{"compound": "Rb2Na2SeTe", "space_group": "P4mm", "method": "PBEsol", "long-wavelength refractive index (mean over directions)": 2.049}
{"compound": "cristobalite-type AlPO4", "space_group": "I-4, No. 82", "system": "biaxially strained by -3% in the (001) plane", "method": "HSE06", "theoretical smallest direct gap [eV]": 7.694, "energy relative to the unstrained cell [meV/atom]": 4.051, "mean in-plane stress, positive in tension [GPa]": -1.115}
{"compound": "Zr2CS MAX phase", "system": "biaxially strained by +3% in the (10-10) plane", "method": "PET-OMat-S (machine-learned potential)", "energy relative to the unstrained cell [meV/atom]": 27.66, "mean in-plane stress, positive in tension [GPa]": 8.814}
{"compound": "Ti2MoRu", "space_group": "P4/mmm", "method": "HSE06", "elastic constant C13 [GPa]": 131.5, "elastic constant C33 [GPa]": 360.8, "elastic constant C44 [GPa]": 78.05, "Poisson's ratio (Hill average)": 0.325, "longitudinal speed of sound in a polycrystal [km/s]": 6.337, "transverse speed of sound in a polycrystal [km/s]": 3.226}
{"compound": "RuNiCu", "space_group": "I4mm", "method": "SevenNet-0 (machine-learned potential)", "remark": "without LO-TO splitting", "top optical phonon [cm-1]": 239}
{"compound": "Ag2 Cd1 Hf1 Se2 Te2", "space_group": "Fmm2, No. 42", "method": "HSE06", "volume [Å³/atom]": 31.0}
{"compound": "Al1 Ca2 Ga1 O10 Ta2", "space_group": "C2, No. 5", "method": "PBEsol", "mean electronic relative permittivity": 4.107, "long-wavelength refractive index (mean over directions)": 2.026}
{"compound": "SbSBr", "space_group": "C2/m", "system": "at 4 GPa", "measured": "SbSBr (Pnma) at ambient pressure: volume 26.01 Å³/atom (diffraction)", "method": "r2SCAN+rVV10", "volume [Å³/atom]": 24.1}
{"compound": "As2 Ba1 Ti1", "space_group": "P6_3/mmc, No. 194", "method": "MS2", "density of states within about 0.2 eV of the Fermi level [states/eV per atom]": 0.243}
{"compound": "Nb1 W3", "space_group": "Immm, No. 71", "method": "PBEsol", "density of states within about 0.2 eV of the Fermi level [states/eV per atom]": 0.379, "mean Fermi velocity [10⁵ m/s]": 8.121, "shear modulus (Hill average) [GPa]": 129.2, "Young's modulus (Hill average) [GPa]": 336.9, "Drude plasma energy (mean over directions) [eV]": 7.150, "resistivity times mean free path, ρλ (mean over directions) [10⁻¹⁶ Ω m²]": 9.301}
{"compound": "Li3 Te2", "space_group": "P4mm, No. 99", "method": "HSE06", "theoretical band gap [eV]": 0.00}
{"compound": "Ag1 C1 Os1 Y2", "space_group": "P4/mmm, No. 123", "method": "optB88-vdW", "density of states within about 0.2 eV of the Fermi level [states/eV per atom]": 0.433}
{"compound": "M-type LuTaO4", "space_group": "C2/c", "system": "-1.5% uniaxial strain along [001]", "measured": "unstrained LuTaO4 (phase not stated): density 9.75 g/cm³", "method": "r2SCAN", "lattice constant a [Å]": 6.887, "lattice constant b [Å]": 10.88, "lattice constant c [Å]": 4.950, "density [g/cm³]": 9.876, "mean distance to the nearest neighbour [Å]": 1.950, "shortest distance from Ta to its first shell of neighbours [Å]": 1.860}
{"compound": "LiHf2N3", "space_group": "P-3m1", "method": "vdW-DF-cx", "theoretical smallest direct gap [eV]": 2.627}
{"compound": "Cu1 V5", "space_group": "Cmmm, No. 65", "method": "PET-MAD-S 1.6 (machine-learned potential)", "lowest optical phonon at the zone centre (negative if imaginary) [cm⁻¹]": 128.9}
{"compound": "As2 B3 In1 Sb2", "space_group": "Cm, No. 8", "method": "LDA", "volume [Å³/atom]": 18.4}